Calculated properties

Mg3ZnTe4 (#31), antimony on the tellurium site
functional: r2SCAN, against HSE06's band edges
defect's donor level, below the conduction-band bottom: 2.45 eV
dopant acceptor level above the valence-band top: 0.96 eV
defect's deepest level, from the nearer band edge: 0.96 eV

Ge7SbO15F (P1), (-111) surface
functional: r²SCAN
remark: may be polar
surface energy: 0.82 J/m²

K2Zn(N3)N (#10)
functional: r2SCAN+rVV10
density: 2.41 g/cm³
energy above competing phases: 144 meV/atom
cohesive energy: 3.34 eV/atom

In7Ga5O18 (#189)
functional: r²SCAN
magnetic moment: 0.00 μB per atom

SnS (P21/c), no spin
functional: r2SCAN+rVV10
volume: 24.9 Å³ per atom
expt.: SnS (Pnma): volume 24.19 Å³/atom (diffraction)

LaIr2O6 (#162), neutral oxygen vacancy, oxygen-rich environment
functional: r²SCAN
formation energy: 3.23 eV

Hf3FeSi3 (#63)
functional: r²SCAN
formation energy: -0.78 eV per atom

NbPt7B (#124), (1 0 2) slab
functional: LDA
remark: perhaps lowered by a distortion
surface energy: 1.66 J/m²

NiTeO3 (R-3)
functional: r2SCAN+U
shear modulus: 20 GPa
Young's modulus: 49 GPa

Ca4Sb2Se3Cl2 (#166)
functional: optB86b-vdW
formation energy: -1.85 eV per atom

Ca15BeO16 (#216)
functional: r2SCAN0
magnetic moment: 0.00 μB per atom

Pt2SbTe3 (#2)
functional: r²SCAN
formation energy: -0.43 eV per atom

gallium(III) arsenate (#14)
functional: r2SCAN+rVV10
density: 6.13 g/cm³
energy above competing phases: -64 meV/atom
cohesive energy: 4.62 eV/atom
expt.: GaAsO4 (hexagonal, P3121): density 4.2 g/cm³ (calculated from X-ray cell)

lanthanum(II) bromide (#164)
functional: r2SCAN+D4
formation energy: -1.98 eV per atom

LiGdSi2N4 (#82)
functional: HSE06
calculated band gap: 5.13 eV

La9YAl2N5 (#123)
functional: r²SCAN
formation energy: -1.08 eV per atom

Mg2GaF7 (#136), (1 1 0) slab
functional: r²SCAN
adsorption energy of CO by the try's functional: -0.61 eV
length of the adsorbed CO's bond: 1.119 Å

Ba2IF3 (P4/nmm), (001) surface
functional: r²SCAN
surface energy: 0.05 J/m²

Y4Ge3 (#220)
functional: r2SCAN+rVV10
bulk modulus: 74 GPa

Ti2GaSnC (#160), compare: mixture
functional: PBEsol
volume in PBEsol: 15.60 Å³ per atom
formation energy in PBEsol: -0.634 eV per atom

Ge5O(AsO4)6 (#163)
functional: r2SCAN+rVV10
volume: 14.2 Å³ per atom

Fe3Al4 (#12), (1 1 -2) slab
functional: r²SCAN
surface energy: 1.92 J/m²

NaY2S3 (#164)
functional: r²SCAN
magnetic moment: 0.00 μB per atom

K2Sc9Te12 (#162)
functional: r2SCAN+rVV10
magnetic moment: 0.00 μB per atom

hexagonal-diamond germanium (#194)
functional: r²SCAN
magnetic moment: 0.00 μB per atom

Cs16Ag7In8GaCl48 (Fm-3m)
functional: HSEsol
magnetic moment: 0.00 μB per atom

LuY5ZrN6F2 (#160)
functional: r2SCAN+rVV10
density: 6.71 g/cm³
cohesive energy: 6.62 eV/atom
states at Fermi level: 0.179 per eV per atom

NaMg23ON7F24 (#99)
functional: r2SCAN+rVV10
density: 3.23 g/cm³
energy above competing phases: 27 meV/atom
cohesive energy: 4.69 eV/atom

Ag13Zn2 (P-1), (1-30) surface
functional: r²SCAN
surface energy: 0.94 J/m²

YCu3I6 (P-31c)
functional: r²SCAN
density: 4.15 g/cm³
energy above competing phases: 41 meV/atom
cohesive energy: 3.08 eV/atom

TlFe(BO3)2 (#148)
functional: r2SCAN+U
density: 6.14 g/cm³
energy above competing phases: -5 meV/atom

In2TeS4 (#87), interstitial hydrogen atom
functional: r2SCAN+rVV10, against HSE06's band edges
defect's deepest level, from the nearer band edge: 0.90 eV
defect's donor level, below the conduction-band bottom: 0.90 eV
defect's acceptor level, above the valence-band top: 1.49 eV
formation energy of interstitial H⁺ at the valence-band top: -0.05 eV